Simulation summary

| compound | symmetry | system | experimental value | functional | remark | result |
|---|---|---|---|---|---|---|
| strontium titanate | Pm-3m, No. 221 | on the lattice of SrMnO3 | SrTiO3 (perovskite, Pm-3m): shear modulus = 117 GPa (isotropic aggregate value); unstrained SrTiO3 (Pm-3m): Young's modulus = 285 GPa; unstrained SrTiO3 (cubic perovskite, Pm-3m): C11 = 322 GPa (resonant ultrasound spectroscopy); unstrained SrTiO3 (cubic, Pm-3m): C12 = 105 GPa, C44 = 123 GPa (single crystal) | GGA-PBEsol | - | G_H 146.7 GPa; VRH-averaged elastic modulus E 371.0 GPa; stiffness matrix element C11 495.8 GPa; stiffness matrix element C12 145.5 GPa; stiffness matrix element C44 130.3 GPa |
| Y₃ScRh₄ | Im-3m, No. 229 | - | - | PET-OMat-S (machine-learned potential) | - | lowest ω_opt(Γ) (< 0 if imaginary) 75.20 1/cm |
| SnPtSe₄ | - | isolated sheet, +0.5% biaxial strain in its plane | - | r²SCAN | without LO-TO splitting | highest Γ-point phonon frequency 235 1/cm |
| NaBaHfBiO₆ | F-43m, No. 216 | -0.75% uniaxial strain along [110] | - | r²SCAN | - | computed E_g (direct) 2.011 eV |
| KInZr₂O₆ | P4/mmm, No. 123 | at 5 GPa | - | GGA-PBEsol | - | volume per atom 13.3 Å3/atom |
| GeSiO4 | C2/m | - | - | GGA-PBEsol | - | theoretical density 5.276 g/cm^3; mean NN distance 1.807 Å; length of lattice vector a 8.618 Å; unit-cell edge length b 5.567 Å; lattice parameter c 8.645 Å; β angle of the conventional unit cell 90.19 ° |
| Hf₄ZrSe₉Te | P3m1, No. 156 | - | - | PBE+rVV10L | - | computed VBM–CBM gap 0.00 eV |
| aluminum arsenate | P3₁21, No. 152 | +1.6% uniaxial strain along [0001] | - | GGA-PBE | - | energy relative to the unstrained structure 0.763 meV per atom; stress along the uniaxial loading direction (positive for tension) 1.131 GPa |
| NiAs-type molybdenum mononitride | - | +2.25% biaxial strain in the (11-20) plane, other dimensions held | - | PET-OMAD-S (machine-learned potential) | - | energy relative to the unstrained structure 24.59 meV per atom; mean in-plane stress σ_∥ (positive = tensile) 17.18 GPa |
| Pb2CGe | R3m | +1.8% shear strain between [0001] and [1-100] | - | SCAN | - | density of states at the Fermi level 0.232 states/eV per atom |
| CsCl-type cesium bromide | Pm-3m, No. 221 | - | - | SCAN | - | volume per atom 39.8 Å3/atom |
| MnFe₃Ni₃Co | Pmm2, No. 25 | at 3 GPa | - | r²SCAN | - | net magnetization 2.00 μB/atom |
| Ta₃SbO₁₀ | Pm, No. 6 | - | - | PET-OMAD-S+D3(BJ) (machine-learned potential) | - | G_H 64.47 GPa; VRH-averaged elastic modulus E 174.9 GPa; Poisson's ratio (Hill) 0.357; speed of sound (longitudinal, polycrystalline) 6.360 km/s; polycrystalline transverse sound velocity 3.002 km/s; Debye characteristic temperature from elastic data 420.6 K |
| Si₇Ge₃Sn₄ | R3m, No. 160 | - | - | PET-OMAD-S (machine-learned potential) | - | lowest ω_opt(Γ) (< 0 if imaginary) 19.17 1/cm |
| PtTe2 | P-3m1 | - | - | GGA-PBEsol | - | bulk resistivity × MFP, basal plane 15.61 10⁻¹⁶ Ω m²; ρλ product along [001] 17.62 10⁻¹⁶ Ω m² |
| W₂MoSi₆ | C222, No. 21 | -0.5% biaxial strain in the (001) plane | - | GGA-PBE | - | volume per atom 13.6 Å3/atom |